| Crystal | Space group | experimental value | Functional | Result |
|---|---|---|---|---|
| trigonal PrAl2Si2 | P-3m1 | - | r²SCAN | plasma energy ħω_p along a 5.3 eV; ω_p (E ∥ c) 1.9 eV |
| tetragonal Ca2YAg3 | P4/mmm | - | r²SCAN | plasma energy ħω_p along a 5.3 eV; ω_p (E ∥ c) 4.0 eV |
| SrPd2Si2 | I4/mmm | - | r²SCAN | Drude plasma energy 5.4 eV; root mean square electron velocity on the Fermi surface 0.62 ×10⁶ m/s; ħω_ln 15 meV; root-mean-square phonon energy ħω_2 weighted by electron–phonon coupling 21 meV; product λ⟨ω²⟩ of electron-phonon coupling strength and mean-square phonon energy 260 meV²; median phonon energy weighted by α²F(ω)/ω 13 meV |
| orthorhombic Ca2Pd2Ge | Fdd2 | - | r²SCAN | plasma energy ħω_p along a 1.9 eV; ħω_p,b 2.3 eV; ω_p (E ∥ c) 0.97 eV |
| orthorhombic NbNiAs | Pnma | - | r²SCAN | Drude plasma energy 2.1 eV; root mean square electron velocity on the Fermi surface 0.43 ×10⁶ m/s; electronic density of states N(E_F) for both spin directions 0.12 per eV per atom; Eliashberg coupling constant λ 0.11; λ_tr 0.11; phonon energy at 50% of the integrated transport EPC strength λ_tr 18 meV |
| Mg3RhAu2In3 | P-62m | - | PBEsol with spin–orbit coupling | Drude plasma energy 4.9 eV; root mean square electron velocity on the Fermi surface 0.71 ×10⁶ m/s; ħω_ln 8.8 meV; root-mean-square phonon energy ħω_2 weighted by electron–phonon coupling 14 meV; product λ⟨ω²⟩ of electron-phonon coupling strength and mean-square phonon energy 72 meV²; median phonon energy weighted by α²F(ω)/ω 8.2 meV |
| rhombohedral WMo3 | R-3m | - | r²SCAN | Drude plasma energy 8.2 eV; root mean square electron velocity on the Fermi surface 0.90 ×10⁶ m/s; electronic density of states N(E_F) for both spin directions 0.50 per eV per atom; Eliashberg coupling constant λ 0.37; λ_tr 0.35; phonon energy at 50% of the integrated transport EPC strength λ_tr 23 meV |
| tetragonal Nb5AlP2 | I4/mcm | - | r²SCAN | Drude plasma energy 4.0 eV; root mean square electron velocity on the Fermi surface 0.46 ×10⁶ m/s; electronic density of states N(E_F) for both spin directions 0.47 per eV per atom; Eliashberg coupling constant λ 0.50; λ_tr 0.49; phonon energy at 50% of the integrated transport EPC strength λ_tr 22 meV |
| hexagonal ScNi3Ga2 | P63/mmc | - | r²SCAN | plasma energy ħω_p along a 5.0 eV; ω_p (E ∥ c) 3.2 eV |
| hexagonal CuGe | P63/mmc | - | r²SCAN | Drude plasma energy 8.7 eV; root mean square electron velocity on the Fermi surface 1.17 ×10⁶ m/s; electronic density of states N(E_F) for both spin directions 0.32 per eV per atom; Eliashberg coupling constant λ 0.61; λ_tr 0.66; phonon energy at 50% of the integrated transport EPC strength λ_tr 8.8 meV |
| Y4Ru3Zn | P4/mmm | - | r²SCAN | Drude plasma energy 4.4 eV; root mean square electron velocity on the Fermi surface 0.54 ×10⁶ m/s; ħω_ln 14 meV; root-mean-square phonon energy ħω_2 weighted by electron–phonon coupling 16 meV; product λ⟨ω²⟩ of electron-phonon coupling strength and mean-square phonon energy 58 meV²; median phonon energy weighted by α²F(ω)/ω 14 meV |
| Ca2PdGe3 | P6/mmm | - | r²SCAN | plasma energy ħω_p along a 3.0 eV; ω_p (E ∥ c) 4.0 eV |
| Y3Pd5 | Cmcm | - | r²SCAN | plasma energy ħω_p along a 3.4 eV; ħω_p,b 3.1 eV; ω_p (E ∥ c) 3.8 eV |
| C49 HfSi2 | Cmcm | plasma energy 1.5 eV (Drude parameters from optical data collated by Nava et al.) | r²SCAN | Drude plasma energy 4.0 eV; root mean square electron velocity on the Fermi surface 0.67 ×10⁶ m/s; electronic density of states N(E_F) for both spin directions 0.21 per eV per atom; Eliashberg coupling constant λ 0.25; λ_tr 0.25; phonon energy at 50% of the integrated transport EPC strength λ_tr 26 meV |
| tetragonal Sc4GeSe3 | I4/mmm | - | r²SCAN | Drude plasma energy 4.2 eV; root mean square electron velocity on the Fermi surface 0.58 ×10⁶ m/s; electronic density of states N(E_F) for both spin directions 0.41 per eV per atom; Eliashberg coupling constant λ 0.30; λ_tr 0.39; phonon energy at 50% of the integrated transport EPC strength λ_tr 21 meV |
| hexagonal Ir2B3 | P63/mmc | - | PBEsol with spin–orbit coupling | plasma energy ħω_p along a 4.9 eV; ω_p (E ∥ c) 1.4 eV |
| tetragonal ZrRh4Zn2Al | P4/mmm | - | r²SCAN | Drude plasma energy 4.0 eV; root mean square electron velocity on the Fermi surface 0.59 ×10⁶ m/s; ħω_ln 17 meV; root-mean-square phonon energy ħω_2 weighted by electron–phonon coupling 21 meV; product λ⟨ω²⟩ of electron-phonon coupling strength and mean-square phonon energy 53 meV²; median phonon energy weighted by α²F(ω)/ω 17 meV |
| ε-W2C | - | - | r²SCAN | plasma energy ħω_p along a 5.0 eV; ω_p (E ∥ c) 5.1 eV |
| hexagonal InTi4N3 | P63/mmc | - | r²SCAN | Drude plasma energy 1.7 eV; root mean square electron velocity on the Fermi surface 0.24 ×10⁶ m/s; electronic density of states N(E_F) for both spin directions 0.21 per eV per atom; Eliashberg coupling constant λ 0.20; λ_tr 0.21; phonon energy at 50% of the integrated transport EPC strength λ_tr 32 meV |
| orthorhombic SrPd2In5 | Immm | - | r²SCAN | plasma energy ħω_p along a 5.3 eV; ħω_p,b 4.2 eV; ω_p (E ∥ c) 4.8 eV |
| orthorhombic PtSi2 | Pnnm | - | PBEsol with spin–orbit coupling | plasma energy ħω_p along a 3.4 eV; ħω_p,b 4.9 eV; ω_p (E ∥ c) 3.1 eV |
| hexagonal Zr2SbP | P63/mmc | - | r²SCAN | Drude plasma energy 2.5 eV; root mean square electron velocity on the Fermi surface 0.44 ×10⁶ m/s; ħω_ln 18 meV; root-mean-square phonon energy ħω_2 weighted by electron–phonon coupling 24 meV; product λ⟨ω²⟩ of electron-phonon coupling strength and mean-square phonon energy 87 meV²; median phonon energy weighted by α²F(ω)/ω 20 meV |
| L21 Ni2ZrAl | - | - | r²SCAN | Drude plasma energy 4.5 eV; root mean square electron velocity on the Fermi surface 0.38 ×10⁶ m/s; ħω_ln 8.7 meV; root-mean-square phonon energy ħω_2 weighted by electron–phonon coupling 12 meV; product λ⟨ω²⟩ of electron-phonon coupling strength and mean-square phonon energy 160 meV²; median phonon energy weighted by α²F(ω)/ω 8.2 meV |
| hexagonal Y2RhSi3 | P63/mmc | - | r²SCAN | Drude plasma energy 2.9 eV; root mean square electron velocity on the Fermi surface 0.48 ×10⁶ m/s; electronic density of states N(E_F) for both spin directions 0.26 per eV per atom; Eliashberg coupling constant λ 0.26; λ_tr 0.26; phonon energy at 50% of the integrated transport EPC strength λ_tr 20 meV |